{"formula": "Zr2Si", "sg": "I4/mcm, #140", "case": "(312) facet", "xc": "r²SCAN", "E_vac − EF [eV]": 3.69}
{"formula": "Bi2AgS3Cl", "sg": "P21/m, #11", "xc": "the study of doping limits (r2SCAN+rVV10, against HSE06's band edges)", "EC − EF at the n-type doping limit [eV]": 0.25}
{"formula": "InSn2I5", "sg": "I4/mcm", "xc": "r²SCAN", "E_form [eV/atom]": -0.51}
{"formula": "Li2TlBi", "sg": "Fm-3m", "xc": "r2SCAN+rVV10", "E_form [eV/atom]": -0.41}
{"formula": "Ir3Co4", "sg": "R-3m, #166", "xc": "r²SCAN", "largest atomic magnetic moment [Bohr magnetons]": 2.09, "Js [T]": 0.00, "abs((N_↑ − N_↓)/(N_↑ + N_↓)) at EF [%]": 0.00, "energy by which FM order is favored over the best competing order [meV per magnetic atom]": -4}
{"formula": "Ti10O13", "sg": "C2/m", "xc": "GGA-PBEsol", "B0 [GPa]": 229}
{"formula": "double perovskite MnNiLa2O6", "sg": "P21/c, #14", "xc": "r2SCAN+U", "net spin moment [μ_B/atom]": 0.50, "observed": "saturation moment per atom = 0.424 μB (polycrystal, magnetisation at 5 K and 5 T)"}
{"formula": "AlGdO3 perovskite", "xc": "HSE", "calculated E_gap [eV]": 6.83, "observed": "optical gap = 7.08 eV (host exciton energy)"}
{"formula": "CoAl3", "sg": "C2/m", "xc": "r²SCAN", "elastic shear modulus [GPa]": 91, "Young modulus [GPa]": 222}
{"formula": "chalcopyrite InAuTe2", "xc": "r2SCAN+rVV10", "mass density [g/cm³]": 7.18, "E_hull (compound itself excluded from the hull) [meV/atom]": 41, "cohesive energy per atom [eV/atom]": 3.11, "total DOS at the Fermi energy [per eV per atom]": 0.00}
{"formula": "W17TaZn18N36", "sg": "P-6m2, #187", "xc": "r²SCAN", "calculated E_gap [eV]": 0.00}
{"formula": "Pd2Bi", "sg": "I4/mmm", "case": "(110) surface", "xc": "r²SCAN", "E_vac − EF [eV]": 4.38}